First-principles data

According to a Pourbaix diagram (r²SCAN+rVV10, with tabulated energies of ions and oxides), MnWO4 in P2/c has a largest share of its atoms other than O and H that dissolve or leave as gas at pH 0 from 1.23 to 1.8 V of 50 %, a volume of the solids with oxygen that it turns into where it is least stable at pH 0 from 1.23 to 1.8 V, over its own of 0.8 and a largest driving force to decompose in water at pH 0 from 1.23 to 1.8 V of 0.34 eV per atom.